Calculations on Cd3N2 in Ia-3 (no spin) with HSE yield a theoretical band gap of 0.00 eV.

Calculations on TiSe₅ in P2₁/m with r²SCAN+D4 yield an energy of formation of -0.62 eV per atom.

Calculations on ordered Cd₀.₅Zn₀.₅Sb in P2₁/c (temperature: 300) with r²SCAN yield a lattice thermal conductivity along c at 300 K by the Boltzmann equation in r2SCAN of 1.23 W/(m K).

Calculations on LiZr₂RhIrCuSn₂ in P3m1 with r²SCAN+rVV10 yield a net moment of 0.00 μB per atom.

Calculations on Sc₄S₃Cl₂ in R3̄m with r²SCAN yield an energy of formation of -2.17 eV per atom.

Calculations on Cu₂GaAlO₄ in C2/m with HSE yield a theoretical least direct gap of 3.16 eV and a theoretical band gap with spin-orbit coupling of 2.95 eV. In the lab, CuAl0.5Ga0.5O2 (alloy, R-3m) shows a band gap of 2.84 eV (optical absorption).

Calculations on the (001) surface of Zr4N3 in P4/mmm with GGA-PBEsol yield a surface energy of 1.60 J/m².

With r²SCAN, we obtain for BaMg₃Ag₂(202̄1) surface in P6/mmm a surface energy of 0.70 J/m².

With r²SCAN, we obtain for Cd₃Sb₂O₈(211) surface in I4₁/a (remark: may be polar) a surface energy of 1.12 J/m².

Calculations on Cd₂ZnO₃ in Cmc2₁ with HSE06+D3 yield a theoretical band gap of 1.44 eV.

Calculations on SrLu₃AlSiO₉ in P2₁/c with r²SCAN yield a density of 6.71 g/cm³, an energy above competing phases of 36 meV/atom and a cohesive energy of 6.79 eV/atom.

Calculations on SrNiIn₄ in Cmcm with r²SCAN yield an energy of formation of -0.40 eV per atom.

With HSE, we obtain for Al₂Ti₂GeO₉ in R3̄c (temperature: 300) a lattice thermal conductivity along c at 300 K by the Boltzmann equation in HSE06 of 10.14 W/(m K).

With r²SCAN, we obtain for Pm₅Ni₂ in C2/c (remark: 4f moments left out) a net moment of 0.00 μB per atom.

Calculations on TiNb₂ in P3̄m1 with r²SCAN+rVV10 yield a bulk modulus of 156 GPa.

Calculations on BaTiO(BO₃)F in P1 with r²SCAN yield an energy of formation of -3.21 eV per atom.